r2SCAN+D4 gives N substituting for O in MgO in Fm-3m (1 in 16) a substitution energy of 6.40 eV.
GGA-PBE predicts that a sheet of 1T-PtSe2 in P-3m1 (4 layers) (remark: doubtful) has a work function of 4.64 eV.
GGA-PBE gives the (100) surface of TaNiAl2 in I-4m2 (3.8 Å film) a surface energy of 1.74 J/m².
GGA-PBEsol gives the (10-10) surface plane of cinnabar cadmium telluride in P3$_{1}$21 (slab thickness = 5.2 Å) a mean distance to the nearest neighbour of 2.838 Å, a distance between the film's outermost nuclei of 3.205 Å and a shortest distance between two atoms of 2.838 Å.
SevenNet-l3i5 (machine-learned potential) predicts that the (100) surface of BaMnCoAs2 in I-4m2 (6.0 Å film) has a surface energy of 0.64 J/m².
r²SCAN gives the (100) surface plane of ordered Sn$_{0.25}$Si$_{0.75}$ in Pmn2$_{1}$ (H-passivated thin film, t = 4.0 Å) a calculated smallest direct gap of 2.235 eV.
LDA predicts that a two-dimensional crystal of LaScTe$_{3}$ in P3m1 (thickness of 3 layers) (remark: doubtful) has a work function of 4.49 eV.
r²SCAN predicts that the (001) surface plane of AgAl$_{5}$ in P2/m (slab thickness = 6.9 Å) has a calculated band gap of 0.00 eV.
rev-vdW-DF2 predicts that a sheet of Ga2SeS in R3m (2 layers) has a calculated band gap of 1.40 eV.
SevenNet-l3i5 (machine-learned potential) gives Ge$_{13}$Si in R3m an elastic constant C44 of 27.25 GPa, a Poisson's ratio (Hill average) of 0.304 and a Vickers hardness (empirical estimate) of 4.347 GPa.
HSE predicts that KHgAs in P6$_{3}$/mmc has a calculated gap between filled and empty levels of 0.057 eV.
GGA-PBE predicts that antimony substituting for niobium (site 2 of 2) in Nb$_{2}$FeNiS$_{2}$ in Pm (x_Sb = 12.5%) (remark: doubtful) has a lattice constant a of 4.922 Å, a lattice constant b of 3.606 Å, a lattice constant c of 5.118 Å, a mean distance from the doped site to its 8 nearest neighbours of 2.744 Å and a change in volume per atom of 2.145 %.
GGA-PBE gives the (001) surface of Ta2WSi6 in C222 (6.6 Å film) a mean distance to the nearest neighbour of 2.580 Å, a distance between the film's outermost nuclei of 4.516 Å and a shortest distance between two atoms of 2.539 Å.
PET-MAD-S 1.6+D3(BJ) (machine-learned potential) gives CdHg$_{4}$Se$_{4}$Te in Imm2 a bulk modulus of 47 GPa.
r2SCAN+D3(BJ) gives a two-dimensional crystal of hexagonal gallium telluride (thickness of 3 layers) a calculated band gap of 0.78 eV. In experiments on GaTe (P63/mmc), the smallest direct gap is 1.45 eV (film, optical transmission).
PBE0@PBE gives the (110) surface plane of Al$_{3}$PN$_{2}$ in Cmc2$_{1}$ (slab thickness = 15.1 Å) a calculated smallest direct gap of 4.302 eV.